Calculated properties

Calculations on rhombohedral La₂Rh₃Cu [R-3m] with DFT (r2SCAN) yield a V/N of 18.4 Å3/atom.

With DFT (r2SCAN), we obtain for orthorhombic ZrFeSi(102) [Pnma] a surface energy per unit area of 2.42 J/m².

Calculations on monoclinic Ti₆N₅ [C2/m] with DFT (PBEsol) yield a volumetric mass density of 5.33 g/cm^3, a decomposition energy ΔEd (compound minus competing phases) of -37 meV/atom and a D(EF) of 0.44 per eV per atom.

With r2SCAN+rVV10, we obtain for monoclinic Sn₂(BF₄)F₃ [P2₁/c] a V/N of 14.7 Å3/atom. Experimentally, Sn2(BF4)F3 (P21/c) has a volume of 16.80 Å³/atom (diffraction).

Calculations on orthorhombic zinc germanium nitride [Pna2₁] with DFT (PBEsol) yield a volumetric mass density of 6.09 g/cm^3 and a decomposition energy ΔEd (compound minus competing phases) of -210 meV/atom.

With r2SCAN+rVV10, we obtain for tetragonal LaBiOS₂ an enthalpy of formation of -1.99 eV/atom.

Calculations on monoclinic Ca₂Fe₇O₁₁ [C2/m] with HSE06, on the structure from r2SCAN, of the electrons alone, at long wavelengths yield a double refraction of 2.027 and a refr. index of 3.196.

With HSE06+MBD-FI (on r2SCAN+rVV10's structures), we obtain for orthorhombic VSe₅ [Cmcm] (scheme: MBD-FI, parts: layers) an exfoliation energy E_exf from HSE06 with the MBD-FI dispersion correction of 14.79 meV Å⁻².

Calculations on monoclinic CdZn₂S₃ [Cc] (start: r²SCAN) with G0W0 from r2SCAN yield a minimum direct gap from r²SCAN-based G₀W₀ of 3.10 eV and a minimum direct gap minus fundamental gap from G0W0 on top of r2SCAN of 0.00 eV.

Calculations on orthorhombic calcium orthostannate (Ca₂SnO₄) [Pbam] with G0W0 from r2SCAN, before the exciton yield a calculated QP gap Eg (G₀W₀, no e–h interaction) of 5.18 eV.

With DFT (r2SCAN), we obtain for Heusler Ni₂MnSb an enthalpy of formation of -0.19 eV/atom.

Calculations on monoclinic Mg₄SiS₆ [Cc] with hybrid DFT (HSE06) yield a calculated band gap of 3.81 eV.